CsCl-type GaCo, -1.6% uniaxial deformation along [111] by GGA-PBE -> length of lattice vector a 2.874 Å, theoretical density 9.003 g/cm³, mean nearest-neighbour distance 2.455 Å, distance from cobalt to the closest atom in its first coordination shell 2.455 Å, longest Co–X distance (X = first-shell neighbor) 2.500 Å, average Poisson strain 0.399 % [experiment: unstrained GaCo (CsCl type, Pm-3m): a = 2.882 Å]
Bi4K2S7 (space group No. 15) by GGA-PBEsol (remark: doubtful) -> hole eff. mass (directional harmonic avg.) 1.753 m_e
ZrGeO4 (space group I-4m2) by GGA-PBEsol (remark: without LO-TO splitting) -> maximum zone-center phonon frequency (no LO-TO splitting) 715 cm-1 [experiment: ZrGeO4 (I41/a): highest zone-centre phonon 802 cm⁻¹ (powder, Raman spectroscopy)]
GeAs2S2Te2 (space group R3m) by optB86b-vdW (remark: doubtful: the gap is so narrow that the bands may be crossed or inverted) -> calculated smallest valence-to-conduction band gap at the same k-point 0.166 eV
MgSr (space group No. 221), at p = 4 GPa by WC -> electronic density of states near the Fermi level (within about 0.2 eV) 0.774 states/eV per atom, average electron speed at the Fermi level 4.765 10⁵ m/s
Fe2SrP4O14 (space group No. 2) by PBE+U -> mean atomic volume 12.8 Å3/atom [experiment: volume 12.15 Å³/atom (298 K, diffraction)]
Sc2BN3 (space group No. 123) by PET-MAD-S 1.6 (machine-learned potential) -> lowest optical phonon frequency at Γ (imaginary shown as negative) -687.5 cm-1
ordered Hf0.75Zr0.25Se2 (space group No. 115) by HSE06@PBE -> calculated band gap 0.90 eV
CsNaF2 (space group R-3m), +1.5% biaxial strain in the (0001) plane, other dimensions held by HSE06@PBE -> calculated smallest valence-to-conduction band gap at the same k-point 7.404 eV
CsCl-type AuMg, at p = 12 GPa by GGA-PBEsol -> mean atomic volume 15.6 Å3/atom [experiment: AuMg (Pm-3m) at ambient pressure: volume 17.31 Å³/atom (diffraction)]
ZnAg3 (space group No. 221) by WC -> ν (Hill average) 0.364, longitudinal wave speed c_L in a polycrystal 4.067 km/s, transverse elastic wave velocity in the polycrystal 1.881 km/s, Debye temperature (elastic) 249.9 K
GaInSSe (space group No. 156), biaxially strained by -3% in the (0001) plane by PBE+D3(BJ) -> mean atomic volume 24.2 Å3/atom
Al3PAs2 (space group Cmc21), -1.5% uniaxial strain along [010] by PET-OMat-S (machine-learned potential) -> mean atomic volume 22.4 Å3/atom
Li2S3 (space group No. 36) by GGA-PBEsol (remark: without LO-TO splitting) -> maximum zone-center phonon frequency (no LO-TO splitting) 469 cm-1
Mg4TeO7 (space group No. 216), biaxially strained by -1.2% in the (001) plane by GGA-PBEsol -> theoretical density 3.540 g/cm³, mean nearest-neighbour distance 1.912 Å, distance from tellurium to the closest atom in its first coordination shell 1.968 Å, longest Te–X distance (X = first-shell neighbor) 1.971 Å, (001) out-of-plane strain 1.791 %
AlGa2Sb3 (space group No. 156) by GW (G₀W₀@PBEsol) -> calculated band gap 0.80 eV
SnGePCl, free-standing 2D crystal, biaxially strained in plane by +2.25% by GGA-PBEsol -> ionisation energy 5.59 eV
In8P3As5 (space group Pm), Pm order with 50% unlike pairs by GGA-PBEsol -> E_f -0.21 eV/atom
Cd2PbSeTe2 (space group No. 44), at p = 4 GPa by r²SCAN -> longest Se–X distance (X = first-shell neighbor) 2.871 Å, change in cell volume -8.427 %
6H-SiC (space group No. 186), initial symmetry P63mc, configuration 2 by revTPSS -> calculated band gap 1.88 eV [experiment: band gap 2.9 eV (6H, 298 K)]
MnCoAs (space group P4/nmm), +2% biaxial strain in the (001) plane, other dimensions held by GGA-PBEsol -> magnetic moment 1.06 μB/atom
AlGaIn2O4 (space group No. 164) by HSE -> calculated band gap 0.00 eV
NbFeBa2O6 (space group No. 123), ferromagnetic (110) planes stacked antiferromagnetically by GGA-PBE -> electronic density of states near the Fermi level (within about 0.4 eV) 0.108 states/eV per atom, largest atomic spin magnetic moment 3.761 μB, energy relative to the ferromagnetically initialized state -83.28 meV per Fe atom
HfSeTe, free-standing 2D crystal, biaxially strained in plane by +1.2% by r²SCAN -> E_vac − E_CBM 4.71 eV
rocksalt CuO, at p = 12 GPa by r²SCAN -> DOS at the Fermi level 0.677 states/eV per atom, average electron speed at the Fermi level 4.920 10⁵ m/s
BN (space group No. 216) by vdW-DF-cx (remark: doubtful: it includes the strain energy of another functional's geometry) -> E − E(P63/mmc) -44.12 meV per atom
CaBaGe2O6 (space group No. 123) by GGA-PBEsol -> E_f -2.27 eV/atom
PtS2 (space group No. 186) by rev-vdW-DF2 -> mean atomic volume 19.4 Å3/atom [experiment: PtS2 (P-3m1): volume 18.26 Å³/atom (diffraction)]
GeSc2SeTe3 (space group No. 44) by PET-OMat-S (machine-learned potential) -> lowest optical phonon frequency at Γ (imaginary shown as negative) -60.48 cm-1
HfSi5C6 (space group P3m1) by GGA-PBE -> hole eff. mass (directional harmonic avg.) 0.794 m_e
PbSn4GeTe6 (space group No. 12) by LDA -> mean atomic volume 29.9 Å3/atom
Pd3Cd3Sb2 (space group Pm), +3% biaxial strain in the (010) plane by GGA-PBEsol -> mean atomic volume 19.6 Å3/atom